crystal & space group & system & method & remark & result & measured \\
\hline
kagome-staircase Ni$_{3}$V$_{2}$O$_{8}$ & - & - & PBE+D3 & D3 may have made this false & K$_{0}$ 142 GPa & bulk modulus 139 GPa (orthorhombic kagome staircase, 300 K, high-pressure synchrotron powder XRD) \\
B1 TiC & - & - & vdW-DF2 & - & V/N 11 Å³/atom & volume 10.13 Å³/atom (diffraction) \\
beta-Ba$_{2}$TiO$_{4}$ & - & - & optB88-vdW & - & V/N 18 Å³/atom & volume 17.65 Å³/atom (diffraction) \\
Pb3Bi(PO4)3 & Cc & on the r2SCAN structure & CAM-B3LYP & - & calculated direct band gap 8.10 eV & - \\
D019 Mn$_{3}$Ge & - & - & r2SCAN+rVV10 & - & a 5.315 Å; lattice parameter c 4.382 Å & a = 5.36, c = 4.32 Å (hexagonal DO19) \\
NbBr$_{5}$ & P-1, #2 & - & GGA-PBE & - & V/N 41 Å³/atom & volume 30.28 Å³/atom (215 K, diffraction) \\
γ-CuBr & F-43m & - & r2SCANh & - & transverse optical phonon frequency at the Γ point 133 cm-1 & zone-centre TO phonon 133 cm⁻¹ (zincblende, single crystal, Raman scattering) \\
C14 YOs$_{2}$ & P6$_{3}$/mmc, #194 & - & HSEsol & - & V/N 17 Å³/atom & - \\
CoSn-type RhPb & - & - & r2SCAN meta-GGA & - & V/N 21 Å³/atom & volume 20.61 Å³/atom (diffraction) \\
half-Heusler YNiSb & - & - & r2SCAN+D4 & - & formation energy -1.0 eV atom⁻¹ & - \\
CdCr$_{2}$Se$_{4}$ spinel & - & - & revPBE & - & static k value 15 & static permittivity 10.28 (spinel, 300 K) \\
NaI & Fm-3m, #225 & - & r2SCAN+D4 & - & a 6.430 Å & a = 6.46 Å (rock-salt (B1), 298 K) \\
Eu$_{2}$W$_{3}$O$_{12}$ & C2/c, #15 & - & r2SCANh & - & V/N 14 Å³/atom & volume 13.89 Å³/atom (diffraction) \\
olivine LiMgPO$_{4}$ & - & - & revPBE+D3 & - & V/N 10 Å³/atom & volume 10.05 Å³/atom (diffraction) \\
CdI2-type ZrSe$_{2}$ & - & - & HSE06+D3 & - & highest Γ phonon frequency (with NAC) 282 cm-1 & - \\
V$_{6}$O$_{13}$ & C2/m, #12 & - & GGA-PBE & - & formation energy -2.4 eV atom⁻¹ & formation enthalpy -1062 kcal/mol (298 K) \\
cubic SrF2 & Fm-3m & - & MS2 & - & longitudinal sound speed c$_{l}$ 5.36 km/s; transverse sound velocity 2.92 km/s; Debye temperature T$_{D}$ 383 K & longitudinal speed of sound 5.228 km/s (260 K, Hill average of single-crystal elastic constants), transverse speed of sound 2.92 km/s (fluorite), Debye temperature 380 K \\
Ba6Al4(B6O13)(B6O14)(BO3)2 & P-1 & on the r2SCAN structure & HSE06 with spin-orbit coupling & - & calculated direct band gap 6.29 eV & - \\
chalcopyrite ZnGeP2 & I-42d & - & RPBE & without LO-TO splitting & highest-frequency Γ mode without LO–TO splitting 364 cm-1 & highest zone-centre phonon 399 cm⁻¹ (optical phonon spectroscopy) \\
Bi2MoO6 & P21/c & - & PBE+D3 & D3 may have made this false & formation energy -1.7 eV atom⁻¹ & - \\
PtSe$_{2}$ & P-3m1, #164 & - & OFR2 & - & V/N 21 Å³/atom & volume 20.18 Å³/atom (diffraction) \\
RbPb$_{2}$Br$_{5}$ & I4/mcm, #140 & - & optB88-vdW & - & V/N 32 Å³/atom & volume 32.05 Å³/atom (diffraction) \\
Ir & - & - & r2SCANh & - & a 3.831 Å & a = 3.839 Å \\
In$_{2}$Te$_{3}$ & Imm2, #44 & - & vdW-DF-cx & - & a 4.362 Å; length of lattice vector b 13.089 Å; lattice parameter c 6.166 Å & - \\